Simulation summary

According to GGA-PBEsol, Ca2HfO4 in Pbam has a mean atomic volume of 12.9 Å³/atom. At the rMS-RPBEl level, Pb3SeSTe in C2/c (remark: doubtful: it includes the strain energy of another functional's geometry) shows a formation energy per atom of -0.39 eV atom⁻¹. At the r²SCAN level, a neutral Ga vacancy (5-fold site) in BaIrPtGa2 in P4/nmm (30-atom cell) shows a mean radial displacement of the defect's first coordination shell (positive outward) of -0.062 angstrom and a largest displacement magnitude among host-lattice atoms of 0.503 angstrom. According to LDA, a free-standing 2D crystal of RhSbS3 in P21/m (3 layers) has a calculated energy gap of 0.00 eV. According to HSE06, the Cd(Li) defect in trigonal lithium potassium sulfate (1 in 6) has a calculated largest eigenvalue gap in the neighborhood of the Fermi level of 3.305 eV, a calculated ε(lowest unoccupied) − ε(highest occupied) of 1.705 eV, a total magnetization of the cell of 1 μ_B and a largest local magnetic moment (spin contribution) of 0.203 μ_B. At the r²SCAN level, N substituting for P (next to 2 Al and 2 B) in AlB2P2As in C2 (1 in 12) shows an energy of substitution of 0.37 eV. Experimentally, ZnMoO4 (P-1) has a volume of 14.27 Å³/atom (diffraction). At the GGA-PBEsol level, beta-zinc molybdate shows a mean atomic volume of 10.8 Å³/atom. At the r²SCAN level, the Si(As) defect in a sheet of MnAsS4 (1 in 6) shows an electronic DOS in a window of about ±0.4 eV centered on the Fermi energy of 0.166 states/eV per atom, a spin polarisation near the Fermi level of -1.92 %, a total magnetization of the cell of 13.89 μ_B and a largest local magnetic moment (spin contribution) of 2.839 μ_B. At the vdW-DF-cx level, Ta2Nb2Mn in I4/mmm shows an electronic DOS in a window of about ±0.4 eV centered on the Fermi energy of 0.896 states/eV per atom. According to GGA-PBEsol, the (001) surface of LaIn3Bi2 in C2/c (4.6 Å film) has a specific surface energy of 0.55 J m⁻². At the r²SCAN level, V5S8 in C2/m shows a net spin moment of 0.69 μB per atom. According to TASK, the P(C) defect (site 5 of 6) in Ta3MoSi2C6 in P3m1 (1 in 24) has an electronic DOS in a window of about ±0.4 eV centered on the Fermi energy of 0.349 states/eV per atom. At the mBEEF level, the (100) surface of BaPd2InAl in P4/nmm (4.6 Å film) (remark: doubtful) shows an electronic DOS in a window of about ±0.2 eV centered on the Fermi energy of 0.509 states/eV per atom. At the HSE06 level, the neutral V(Sn) defect in a sheet of NbSn2S6 (36-atom cell) shows an electronic DOS in a window of about ±0.4 eV centered on the Fermi energy of 0.128 states/eV per atom. At the r²SCAN level, KCaBr3 (potassium calcium bromide) in R-3 shows a formation energy per atom of -2.30 eV atom⁻¹. In experiments on undoped ZnS0.5Te0.5 (alloy), the band gap is 2.36 eV. At the HSE06 level, the neutral V(Zn) defect (site 5 of 6) in Zn2STe in Cm (36-atom cell) shows a calculated largest eigenvalue gap in the neighborhood of the Fermi level of 1.195 eV and a calculated ε(lowest unoccupied) − ε(highest occupied) of 0.000 eV. According to HSE06, Ti2VC3 in I4/mmm (remark: doubtful: it includes the strain energy of another functional's geometry) has a formation energy per atom of -0.86 eV atom⁻¹. According to r²SCAN, the neutral V(Zn) defect (site 1 of 4) in HgZn2SSe2 in Pm (24-atom cell) has a mean radial displacement of the defect's first coordination shell (positive outward) of -0.052 angstrom and a largest displacement magnitude among host-lattice atoms of 0.132 angstrom. According to GGA-PBEsol, MgAcReO6 in P312 has a C13 of 79.36 GPa, a C33 of 146.5 GPa, a C44 of 50.20 GPa, a Poisson's ratio (Voigt–Reuss–Hill average) of 0.329, a longitudinal acoustic velocity (polycrystalline average) of 4.934 km s⁻¹ and a transverse sound velocity vt of the polycrystalline aggregate of 2.490 km s⁻¹. According to HSE06, ScAg3AsPO8 in Cm has a mean bond length at the P site for 4-fold coordination of 1.538 angstrom. At the PET-OMAD-S (machine-learned potential) level, MoVSe4 in Pm (remark: doubtful: it includes the strain energy of another functional's geometry) shows a formation energy per atom of -0.74 eV atom⁻¹. According to GGA-PBEsol, the (100) surface of SrTiNiAs2 in I-4m2 (5.9 Å film) has an electronic DOS in a window of about ±0.2 eV centered on the Fermi energy of 0.654 states/eV per atom and a largest local magnetic moment (spin contribution) of 0.425 μ_B. At the r²SCAN level, the (001) surface of ZrSi2O6 in C2/c (10.2 Å film) shows an IP of 6.90 eV. According to r2SCAN+D4, the (11-20) surface of B4P2AsSb in R3m (8.4 Å film) has an electron affinity (EA) of 4.76 eV. According to mTASK, the Ir(Ta) defect in double perovskite strontium aluminum tantalate in Fm-3m (1 in 4) has a calculated largest eigenvalue gap in the neighborhood of the Fermi level of 3.002 eV and a calculated ε(lowest unoccupied) − ε(highest occupied) of 0.000 eV. At the PBEsol+SOC level, the (100) surface of NpPd2Si2 in I4/mmm (6.0 Å film) (remark: not the ground state) shows a specific surface energy of 1.84 J m⁻². According to r²SCAN, SnGeSe3 in P-31m has an electronic DOS in a window of about ±0.4 eV centered on the Fermi energy of 0.347 states/eV per atom. At the r²SCAN level, the (10-10) surface of AuCrTe2 in R-3m (5.7 Å film) shows a WF of 5.01 eV. At the AM05 level, the Pt(Cd) defect in CdCN2 (cadmium cyanamide) in R-3m (1 in 16) shows a total magnetization of the cell of 1.998 μ_B and a largest local magnetic moment (spin contribution) of 1.088 μ_B. At the GGA-PBEsol level, the Sb(Al) defect (15-fold site) in Fe3Al2Si3 in P-1 (1 in 8) shows a total magnetization of the cell of 2 μ_B and a largest local magnetic moment (spin contribution) of 0.327 μ_B. According to r²SCAN, the Sb(Bi) defect in Ca2AlBiO6 in P21/c (1 in 4) has a cell length a of 5.418 angstrom, a unit-cell parameter b of 5.528 angstrom, a unit-cell edge length c of 9.405 angstrom, an average nearest-neighbor distance at the 6-coordinate dopant site of 1.997 angstrom and a change in average atomic volume of -1.469 %. At the BEEF-vdW level, the (100) surface of Sr2CuO2ClI in I4mm (7.9 Å film) (remark: doubtful: it includes the strain energy of another functional's geometry) shows a specific surface energy of 0.68 J m⁻².